Simulation summary

Formula	Space group	Case	Theory	Remark	Result	measured
indium vanadate-III	-	-	PBE+U	-	formation energy from the elements -2.2 eV atom⁻¹	-
orthorhombic potassium perchlorate	-	-	r2SCAN	-	cohesive energy 2.99 eV atom⁻¹	-
Bi2MnTe4	R-3m	-	PBE+U	-	a 4.386 Å; unit cell dimension c 42.960 Å	a = 4.334, c = 40.91 Å (diffraction)
hcp cadmium	P6₃/mmc, hexagonal	-	HSEsol	-	bulk modulus 59 GPa	bulk modulus 46.74 GPa (hexagonal close-packed)
magnesium thiogallate	C2/c, monoclinic	-	PBEsol	-	optical dielectric constant 5.85	-
potassium lead chloride	P2₁/c, monoclinic	-	LDA	-	formation energy from the elements -1.6 eV atom⁻¹	-
pyrite-type MnSe2	Pa-3	-	r²SCAN0	-	calculated direct gap E_g^dir 3.04 eV	-
vysotskite (palladium sulfide)	-	-	revPBE	-	calculated bandgap 0.0 eV	band gap 1.6 eV
α-calcium tetraborate	-	-	vdW-DF3-opt2	-	average volume per atom 10 A^3/atom	-
tungsten tetraboride	P6₃/mmc, hexagonal	-	PBE+D3	-	polycrystalline shear modulus G 225 GPa; effective isotropic Young modulus Y 542 GPa; Poisson coefficient ν in the isotropic approximation 0.207; stiffness matrix element C11 580 GPa; stiffness matrix element C12 130 GPa; stiffness matrix element C13 105 GPa	-
PbCu2O2	C2/c	-	LAK	-	average volume per atom 16 A^3/atom	volume 15.08 Å³/atom (diffraction)
α-TeO2	P41212	-	HSE06	-	calculated direct gap E_g^dir 4.20 eV	smallest direct gap 3.79 eV (alpha-TeO2 (paratellurite), powder, diffuse reflectance spectroscopy)
L12 Rh₃Zr	Pm3̄m, cubic	-	vdW-DF2	-	average volume per atom 17 A^3/atom	volume 15.14 Å³/atom (diffraction)
YLF (YLF)	-	-	SCAN	without LO-TO splitting	top zone-centre optical mode 455 1/cm	highest zone-centre phonon 447 cm⁻¹ (Raman)
cerium tetraboride	P4/mbm, tetragonal	-	PBE	-	a 7.175 Å	a = 7.202, c = 4.093 Å (tetragonal)
rock-salt ThN	Fm-3m	-	optB88-vdW	-	average volume per atom 17 A^3/atom	volume 17.01 Å³/atom (diffraction)
HgBaSe₂	Pmc2₁, orthorhombic	-	revPBE	-	formation energy from the elements -1.1 eV atom⁻¹	-
MnWO4	P2/c	-	BEEF-vdW	-	polycrystalline shear modulus G 43.3 GPa; effective isotropic Young modulus Y 115 GPa; Poisson coefficient ν in the isotropic approximation 0.332; stiffness matrix element C11 178 GPa; stiffness matrix element C12 70.9 GPa; stiffness matrix element C13 88.6 GPa	-
rutile TiO2	P42/mnm	-	RPBE	-	bulk modulus 189 GPa	bulk modulus 215 GPa (rutile)
Bi₄GeTe₇	P3̄m1, trigonal	based on the r²SCAN-rVV10 crystal structure	B3LYP	it relaxed far from the starting structure	calculated bandgap 1.3 eV	band gap 0.21 eV (powder, temperature dependence of resistivity in the intrinsic region)
Na2Ti3O7	P21/m	-	HSE06	without LO-TO splitting	top zone-centre optical mode 934 1/cm	-
ZnErCsSe₃	Cmcm, orthorhombic	-	PBE	-	formation energy from the elements -1.4 eV atom⁻¹	-
ε-Cu3Sn	Cmcm	-	optB88-vdW	-	formation energy from the elements 0.0 eV atom⁻¹	Cu3Sn (ε): formation enthalpy -30 kJ/mol
MgCu2-type Pt₂Nd	-	-	rev-vdW-DF2	-	a 7.755 Å	a = 7.694 Å (C15 Cu2Mg type)